Calculated properties

Task: estimate the PBE result for Se2 Sn3 Te1 (P-3m1) (-0.75% biaxial strain in the (0001) plane).
Answer: strain energy 0.732 meV/atom and avg. in-plane stress (+ = tension) -0.528 GPa

Task: estimate the PBEsol result for Al1 Ga1 In1 N3 (Cm) (+1.5% biaxial strain in the (001) plane).
Answer: atomic volume 12.6 Å3/atom

Q: What does WC give for F6 K2 Mo1 Na1 (Fm-3m)?
A: The maximum spin magnetic moment on a single atom is 1.662 Bohr magnetons.

Task: estimate the PBEsol result for C54 TiSi2 (Fddd) (+1.5% biaxial strain in the (001) plane, other dimensions held).
Answer: theoretical bandgap 0.00 eV
Measurements on unstrained TiSi2 (Fddd) find a band gap of 0 eV (a metal, no gap).

Q: What does LDA give for Co6 Mo1 Nb1 (P-6m2) (remark: doubtful)?
A: The atomic volume is 11.0 Å3/atom.

Q: What does PBE give for Si3C (P3m1) (at 6 GPa)?
A: The mean density of states in a window of roughly ±0.4 eV centred on EF is 0.291 states/eV per atom.

Task: estimate the PET-OMat-S (machine-learned potential) result for Al1 N3 Sc1 Y1 (Imm2) (+3.6% uniaxial strain along [001]).
Answer: atomic volume 12.0 Å3/atom

Task: estimate the PBE+U result for Na3PtMnO4 (Cmcm).
Answer: atomic volume 14.5 Å3/atom

Task: estimate the LDA result for θ-Al2O3 (C2/m) (-0.8% uniaxial strain along [010]).
Answer: atomic volume 9.2 Å3/atom
As measured, unstrained Al2O3 (C2/m) has a volume of 9.37 Å³/atom (diffraction).

Task: estimate the CHGNet 0.3.0 (machine-learned potential) result for FePd (Pm-3m) (at 1.5 GPa) (remark: not the ground state).
Answer: atomic volume 13.8 Å3/atom

Task: estimate the PET-OMat-S (machine-learned potential) result for a sheet of WTe2.
Answer: lowest zone-center optical phonon frequency (negative if imaginary) 119.8 cm-1

Q: What does PBE give for Pb3 Se4 Sn1 (Cmmm) (-0.75% biaxial strain in the (001) plane)?
A: The cell length a is 8.665 Å, the lattice parameter b is 12.24 Å, the length of lattice vector c is 4.386 Å, the mass density is 7.541 g/cm3, the average distance from each atom to its closest neighbor is 3.049 Å and the minimum distance from Se to its nearest neighbors is 3.025 Å.